First-principles data

hexagonal AgAu2Sn [P-6m2] was studied in PET-OMAD-S (machine-learned potential), where its heat of formation equals 0.00 eV atom⁻¹.

trigonal As6Ga5In [P3m1] was studied in PET-MAD-S 1.6 (machine-learned potential), where its heat of formation equals -0.42 eV atom⁻¹.

Within GGA-PBE, tetragonal HfN2Nb [P4/mmm] is found to have a heat of formation of -1.47 eV atom⁻¹.

Within r²SCAN, monoclinic ordered Si0.5Ge2.5P4 [Cc] is found to have a heat of formation of 0.12 eV atom⁻¹.

trigonal AgCuIn [P3m1] was studied in LDA, where its heat of formation equals 0.07 eV atom⁻¹.

Within MACE-MPA-0 (machine-learned potential), cubic AlCu [Pm-3m] is found to have a heat of formation of -0.15 eV atom⁻¹. Measurements on AlCu (C2/m) find a formation enthalpy of -9.5 kcal/mol (298 K).

trigonal Bi2Ga2GeTe7 [P-3m1] was studied in PET-OMAD-S (machine-learned potential) (remark: doubtful: it includes the strain energy of another functional's geometry), where its heat of formation equals -0.14 eV atom⁻¹.

Within PET-MAD-S 1.6 (machine-learned potential), V2H [C222] is found to have a heat of formation of -0.18 eV atom⁻¹.

Within GGA-PBE, Hf2W2AlC3 [P-3m1] is found to have a heat of formation of -0.37 eV atom⁻¹.

NiBi2SiO6 [R3] was studied in GGA-PBEsol, where its heat of formation equals -1.53 eV atom⁻¹.

Within MACE-MPA-0 (machine-learned potential), orthorhombic ordered Hf0.5Zr0.5Si [Pmc21] is found to have a heat of formation of -0.89 eV atom⁻¹.

Within r²SCAN, trigonal MoN2Ti [P-3m1] (remark: doubtful: it includes the strain energy of another functional's geometry) is found to have a heat of formation of -1.13 eV atom⁻¹.

Within RPBE, paraelectric lithium metaniobate (remark: doubtful: it includes the strain energy of another functional's geometry) is found to have a heat of formation of -2.43 eV atom⁻¹. In the lab, LiNbO3 (rhombohedral, R3c) shows a formation enthalpy of -1342 kJ/mol (powder, 298 K, oxide melt solution calorimetry with thermochemical cycle).

Within r²SCAN, monoclinic HfMo2N3 [Cm] is found to have a heat of formation of -0.87 eV atom⁻¹.

orthorhombic InN3ScY [Cmmm] was studied in GGA-PBEsol (remark: doubtful: it includes the strain energy of another functional's geometry), where its heat of formation equals -1.21 eV atom⁻¹.

tetragonal BeS2Sn [P4mm] was studied in rev-vdW-DF2, where its heat of formation equals -0.37 eV atom⁻¹.